DFT results

Compound  Space group  System  Functional  Mean atomic volume [Å³ per atom]  experiment
Kr  Pm-3n  -  DFT (LDA)  40.2  -
W₂Ge  P-3m1  -  DFT-HSE06  15.9  -
HfZr₄Ag  P4/mmm  -  PET-MAD-S 1.6 (machine-learned potential)  22.2  -
Al5Sb3As2  Cm  +1.5% biaxial strain in the (001) plane  DFT-HSE06  27.1  -
Mg₂V₂O₇  C2/m  -0.5% biaxial strain in the (100) plane  DFT-PBEsol  12.0  unstrained Mg2V2O7 (P-1): volume = 12.13 Å³/atom (diffraction)
SrAu₂Al₃  P6/mmm  -  optB88-vdW  20.4  -
Ta₂V₄N₃  C2/m  -  DFT-r2SCAN  11.4  -
Zr₂InSn  P4/mmm  -  DFT (LDA)  20.9  -
In₃AlPAs₃  R3m  +1.5% uniaxial strain along [1-100]  DFT-HSE06  26.5  -
Na₃Sr₃AsSb₂  P-62m  at 6 GPa  DFT (LDA)  25.1  -
HgAlSF  P3m1  -  rVV10  23.6  -
Ga₃B₃As₄Sb₂  P3m1  -  PET-OMat-S (machine-learned potential)  20.3  -
BaNbP2O8  C2/m  +2.25% uniaxial strain along [100]  MACE-MPA-0 (machine-learned potential)  15.6  -
MgTaZn  P4/nmm  -  DFT-r2SCAN  17.4  -
ZnAl₂O₄ spinel  -  -2.25% uniaxial strain along [111]  mBEEF  9.3  unstrained ZnAl2O4 (Fd-3m): volume = 9.46 Å³/atom (diffraction)
Sr₄ZnCdP₂As₂  Pm  -  SevenNet-l3i5 (machine-learned potential)  29.4  -
ZrSiO4  P4/nbm  -  DFT-PBEsol  9.7  ZrSiO4 (I41/amd): volume = 10.88 Å³/atom (diffraction)
TlBiF4  P4/mmm  -  DFT-PBEsol  17.4  -
CdMg2Te3  Cc  -  DFT-PBEsol  33.6  -
ScAlSn  Cmcm  -  rSCAN  21.2  -
CaY₃Pt₄Mg₂  C2  -  GAM  22.7  -
ZnCd₅Se₆  P31m  -  DFT-PBEsol  27.1  -
Hg3Se2Cl2  I213  -  DFT-r2SCAN  27.7  volume = 26.56 Å³/atom (diffraction)
InAl7N5AsP2  Pm  +2% uniaxial strain along [010]  r²SCAN+D3(BJ)+SOC  14.5  -